formula & symmetry & case & measured & theory & remark & result \\
\hline
MgPb3S4 & C2/m & - & - & DFT (PBEsol) & - & theoretical minimum vertical band gap 1.109 eV \\
Cs2CaH2F2 & I4/mmm & - & - & PBE0+SOC & - & lowest Γ-point phonon frequency excluding acoustic modes (imaginary reported as negative) 50.08 cm-1 \\
TiRhAs & F-43m & [111] axis strained uniaxially by +1% & - & hybrid DFT (HSE06) & - & length of lattice vector a 5.832 Å; density 7.559 g cm⁻³; mean nearest-neighbor separation 2.521 Å; min. Ti–1NN distance 2.520 Å; d_max from Ti to its first coordination shell 2.542 Å; average Poisson strain -0.285 % \\
Ga2IClBr4 & P1 & - & - & r²SCAN+D3(BJ) & - & m_h* (harmonic average over directions) 1.184 m_0 \\
Zr3WO8 & P1 & - & - & DFT (PBEsol) & - & V/N 11.3 Å³ per atom \\
elpasolite Cs2KScCl6 & Fm-3m & - & - & hybrid DFT (HSE06) & doubtful: it includes the strain energy of another functional's geometry & E_f -2.25 eV atom⁻¹ \\
antiperovskite Ni3InC & - & - & - & hybrid DFT (HSE06) & - & V/N 11.2 Å³ per atom \\
SrTl2O2 & R-3m & - & - & PET-OMAD-S+D3(BJ) (machine-learned potential) & without LO-TO splitting & highest Γ-point phonon frequency 426 cm-1 \\
hexagonal FeGe & P6/mmm & ε = -3.6% along [1-100], all other strain components zero & unstrained FeGe (B20, P213): saturation moment per atom = 0.5 μB (bulk, field-saturated helimagnet) & hybrid DFT (HSE06) & - & magnetic moment 1.32 μB per atom \\
Pb2Zn3S2Se3 & R3m & - & - & r²SCAN50 & - & theoretical minimum vertical band gap 3.845 eV \\
Mn4GaAl & Cmmm & (001) plane strained biaxially by -3.6% & - & PET-OMat-S (machine-learned potential) & without LO-TO splitting & highest Γ-point phonon frequency 417 cm-1 \\
zinc-blende GaN & F-43m & -1.6% biaxial strain in the (001) plane & unstrained GaN (β, F-43m): band gap = 3.23 eV (300 K, direct) & DFT (r2SCAN) & - & theoretical energy gap 2.17 eV \\
Sc2SiO5 & Cmc21 & - & - & hybrid DFT (HSE06) & without LO-TO splitting & highest Γ-point phonon frequency 1032 cm-1 \\
RuSeF & P3m1 & - & - & r²SCAN+rVV10 & - & V/N 16.2 Å³ per atom \\
BaNiBiO6 & P312 & - & - & TM & - & magnetic moment 0.11 μB per atom \\
In2Ga3P5 & R3m & - & - & DFT (PBEsol) & - & bulk modulus B_0 75 GPa \\
Mg2Si2P3As & C2 & - & - & DFT (r2SCAN) & - & conduction-band effective mass 0.35 m_0 \\
hexagonal WSi2 & P6222 & +2% biaxial strain in the (10-10) plane & WSi2 (I4/mmm): highest zone-centre phonon = 450 cm⁻¹ (film, Raman scattering) & DFT (r2SCAN) & without LO-TO splitting & highest Γ-point phonon frequency 411 cm-1 \\
KMgBi & P4/nmm & external pressure of 2 GPa & KMgBi (P4/nmm) at ambient pressure: band gap = 0.02 eV (single crystal, 5.2 K, scanning tunnelling spectroscopy) & RS-DDH & - & theoretical minimum vertical band gap 1.346 eV \\
MgPtCuTl & F-43m & - & - & PBEsol+SOC & - & E_f -0.16 eV atom⁻¹ \\
Ag2Au2SnPbO4 & C2 & - & - & BEEF-vdW & - & theoretical energy gap 1.10 eV \\
P4Se3 & Pnma & - & - & HSE06+D3(BJ) & - & V/N 24.2 Å³ per atom \\
In2Ga2N3As & P3m1 & - & - & DFT (r2SCAN) & - & length of lattice vector a 3.564 Å; lattice parameter c 11.69 Å; density 6.277 g cm⁻³; mean nearest-neighbor separation 2.066 Å \\
MnCo2S4 & P-1 & - & - & DFT (PBEsol) & not the ground state & density of states within about 0.4 eV of the Fermi energy 0.653 states/eV per atom; spin polarization around the Fermi energy -0.43 %; largest atomic spin magnetic moment 1.560 μB \\
AlIn3P4 & P-43m & - & - & DFT (r2SCAN) & - & lowest Γ-point phonon frequency excluding acoustic modes (imaginary reported as negative) 70.06 cm-1; mean electronic dielectric constant ε_∞ 8.924; direction-averaged n(0) 2.987; refractive index difference n_e − n_o 0.000 \\
rhombohedral KNbO3 & R3m & - & KNbO3 (Amm2): static permittivity = 700 (293 K, approximate value) & DFT (PBEsol) & - & low-frequency dielectric constant 44.5 \\
Lu2PdAg & P4/mmm & - & - & r²SCAN+SOC & - & V/N 21.0 Å³ per atom \\
Ti2S2SeTe & P3m1 & - & - & rMS-RPBEl & doubtful: it includes the strain energy of another functional's geometry & E_f -1.08 eV atom⁻¹ \\
Si4GeSn3 & Cm & [100] axis strained uniaxially by -3% & - & DFT (PBEsol) & - & density of states within about 0.2 eV of the Fermi energy 0.050 states/eV per atom; strain energy E_s 7.700 meV/atom; uniaxial stress (tension positive) -3.234 GPa \\
SrIn2S4 & I422 & - & SrIn2S4 (Fddd): volume = 25.66 Å³/atom (diffraction) & DFT (r2SCAN) & - & V/N 26.3 Å³ per atom \\
NaLiS2 & P-6m2 & - & - & HISS & - & lowest Γ-point phonon frequency excluding acoustic modes (imaginary reported as negative) 104.0 cm-1 \\
B1 PbSe & - & external pressure of 6 GPa & PbSe (rocksalt, Fm-3m) at ambient pressure: smallest direct gap = 0.29 eV (300 K, direct) & rVV10 & doubtful: the gap is so narrow that the bands may be crossed or inverted & theoretical minimum vertical band gap 0.072 eV \\